First-principles data

Task: estimate the DFT (PBEsol) result for a neutral Y antisite on the Mn site in Mn$_2$YGe$_2$ (I4/mmm) (25-atom supercell, elemental reference states).
Answer: defect formation energy 1.6 eV

Task: estimate the HSE06 hybrid DFT result for the (10-10) surface of MgZn5Se4Te2 (P31m) (12.4 Å film).
Answer: ionization potential 6.2 eV

Q: What does DFT (PBEsol) give for neutral interstitial In in Bi$_5$InCa$_2$ (I4/mmm) (32-atom supercell, elemental reference states)?
A: The defect formation energy is 1.6 eV.

Q: What does HSE06 hybrid DFT give for the (010) surface of Au2Al (Cmc21) (4.4 Å film)?
A: The calculated band gap is 0.0 eV.
Experimentally, bulk Au2Al (phase not stated) has a band gap of 0 eV (metallic, no gap).

Q: What does r2SCAN meta-GGA give for BiMoO$_4$ (Pnc2) (remark: doubtful: the average over energy may be far from the value at the Fermi level itself, and can even change the other way)?
A: The density of states within about 0.4 eV of the Fermi level is 0.156 states/eV per atom.

Q: What does DFT-LDA give for a neutral Sc vacancy in Ga$_2$Sc$_2$GeO$_8$ (C2/m) (26-atom supercell, elemental reference states) (remark: doubtful: it includes the strain energy of another functional's geometry)?
A: The defect formation energy is 13.9 eV.

Task: estimate the r²SCAN+D4 result for a (010) slab of Al$_4$GaP$_4$As (Cm) (d$_{slab}$ = 3.9 Å).
Answer: ionization potential 6.1 eV

Task: estimate the M06-2X result for CdMgCs$_2$Sb$_2$ (P$\bar{4}$m2).
Answer: calculated band gap 2.8 eV

Q: What does MVS give for Pt$_{10}$Lu$_2$AsP (I4/mmm)?
A: The density of states within about 0.4 eV of the Fermi level is 0.218 states/eV per atom.

Q: What does r²SCAN+D3(BJ) give for YLiB$_4$H$_{16}$ (P$\bar{4}$2m)?
A: The lattice constant a is 6.090 Å and the lattice constant c is 5.452 Å.

Task: estimate the TM result for Fe$_2$RbTe$_3$ (Cmcm).
Answer: density of states within about 0.4 eV of the Fermi level 0.661 states/eV per atom and largest spin moment on one atom 2.432 μB

Task: estimate the HSE06 hybrid DFT result for Al$_3$Cu$_2$NiScY$_2$ (Amm2).
Answer: density of states within about 0.4 eV of the Fermi level 0.560 states/eV per atom

Q: What does vdW-DF-C09 give for the (001) surface of HfCoGe (Pnma) (3.6 Å film) (remark: doubtful: it includes the strain energy of another functional's geometry)?
A: The surface energy is 2.6 J/m².

Task: estimate the r2SCAN meta-GGA result for Zn at the Ag position (site 4 of 4) in HgAg$_4$Ge$_2$S$_7$ (Cc) (1-in-8 replacement).
Answer: lattice constant a 17.85 Å, lattice constant b 6.885 Å, lattice constant c 10.34 Å, mean distance from the doped site to its 4 nearest neighbours 2.361 Å and change in volume per atom -0.127 %

Task: estimate the DFT (PBEsol) result for the (100) surface of Ca2CuO2Cl2 (I4/mmm) (7.6 Å film).
Answer: calculated band gap 0.0 eV
As measured, bulk Ca2CuO2Cl2 (I4/mmm) has an optical gap of 2.04 eV (charge-transfer peak in steady-state reflectivity at room temperature).

Task: estimate the DFT (PBEsol) result for a neutral In vacancy in In$_3$TiZr$_3$Se$_8$ (R$\bar{3}$m) (simulation box of 30 atoms).
Answer: density of states within about 0.4 eV of the Fermi level 0.494 states/eV per atom

Q: What does GAM give for S at the Se position (6-fold site) in Bi$_3$Se$_4$ (R$\bar{3}$m) (1-in-16 replacement)?
A: The density of states within about 0.4 eV of the Fermi level is 0.372 states/eV per atom.

Q: What does r2SCAN meta-GGA give for GaZnZr$_4$C$_2$ (P$\bar{6}$m2)?
A: The density of states within about 0.2 eV of the Fermi level is 0.558 states/eV per atom.

Task: estimate the r2SCAN meta-GGA result for Y$_5$Si$_3$ (P6$_3$/mcm).
Answer: lattice constant a 8.455 Å and lattice constant c 6.401 Å
Experiment gives it a = 8.409, c = 6.342 Å (polycrystal, powder X-ray diffraction).

Q: What does r2SCAN meta-GGA give for As at the Ge position (5-fold site) in RuLaGe$_3$ (I4mm) (1-in-15 replacement)?
A: The substitution energy is -0.5 eV.

Task: estimate the r2SCAN meta-GGA result for CoMn$_3$ (P6$_3$/mmc).
Answer: density of states within about 0.4 eV of the Fermi level 1.063 states/eV per atom

Q: What does HSE06 hybrid DFT give for GaInP$_2$ (Cmmm)?
A: The energy of formation is -0.3 eV per atom.

Q: What does DFT (PBEsol) give for RbScGeBr6 (P312) (remark: doubtful)?
A: The hole mass (harmonic mean over directions) is 5.469 m_e.

Task: estimate the EAM (force field) result for a (010) slab of Mo$_3$Ti (Cmmm) (d$_{slab}$ = 9.0 Å).
Answer: surface energy 2.0 J/m²